Task: estimate the HSE12s result for MgSc2In in Pmmm.
Answer: mean atomic volume 22.8 Å³/atom

Task: estimate the GGA-PBEsol result for Rb2MoCl4Br2 in I4/mmm.
Answer: magnetic moment 0.22 μ_B/atom

Q: What does PBEsol+DMFT give for FeZnSn2O6 in R3?
A: The largest persistent d-electron local moment in the paramagnet is 3.846 Bohr magnetons and the max. instantaneous d moment is 3.868 Bohr magnetons.

Q: What does DFT-LDA give for MgBe3Se4 in P-43m?
A: The mean atomic volume is 18.6 Å³/atom.

Q: What does r²SCAN give for SrCu2SiS3Se in P1 (+1.6% biaxial strain in the (001) plane)?
A: The cell parameter a is 6.054 angstrom, the lattice parameter b is 6.089 angstrom, the lattice constant c is 6.165 angstrom, the density ρ is 3.995 g/cm³, the average nearest-neighbor distance ⟨dNN⟩ is 2.310 angstrom and the min. Se–1NN distance is 2.286 angstrom.

Q: What does r²SCAN give for bct In (-1% uniaxial strain along [001])?
A: The mean density of states in a window of roughly ±0.2 eV centred on EF is 0.414 states/eV per atom, the ⟨vF⟩ is 15.91 10⁵ m/s, the free-carrier plasma energy averaged over all directions is 10.71 eV, the intraband plasma frequency ωp (E ∥ ab) is 10.49 eV, the intraband plasma energy for polarisation parallel to the c axis is 11.13 eV and the (ρλ)_avg over directions is 7.266 10⁻¹⁶ Ω m².
In the lab, unstrained In (I4/mmm) shows a plasma energy of 10.9 eV (unrestricted Drude plus two-Lorentz fit).

Q: What does OFR2 give for InGeSb2 in R-3m (on the lattice of InSnSb2)?
A: The mean density of states in a window of roughly ±0.2 eV centred on EF is 0.597 states/eV per atom and the ⟨vF⟩ is 8.920 10⁵ m/s.

Q: What does r²SCAN give for PdRh2Zn in I-4m2?
A: The enthalpy of formation is -0.19 eV per atom.

Task: estimate the evGW0@r2SCAN result for Cu2CdSiS2Se2 in Fmm2 (at 2 GPa).
Answer: calculated smallest direct gap 1.537 eV

Task: estimate the DFT-LDA result for NbHfB2 in Amm2.
Answer: mean atomic volume 11.7 Å³/atom

Q: What does MN12-SX give for InBiCl6 in P312?
A: The calculated smallest direct gap is 4.021 eV.

Q: What does HSE give for AlGaTe5 in I-4?
A: The calculated smallest direct gap is 2.062 eV.

Task: estimate the PBEsol+U result for AgMg2GaO4 in I-42m.
Answer: direction-averaged hole mass mh (harmonic mean) 2.219 mₑ

Q: What does HSE06+D3(BJ) give for In2GaTeSe2 in P3m1 (+1.6% uniaxial strain along [11-20], other dimensions held)?
A: The calculated band gap Eg is 0.71 eV.

Q: What does r2SCAN+D3(BJ) give for Hf2SnS5Te in P1?
A: The enthalpy of formation is -1.27 eV per atom.

Q: What does rVV10 give for Hf4ZnGaC2 in P-6m2?
A: The mean atomic volume is 16.7 Å³/atom.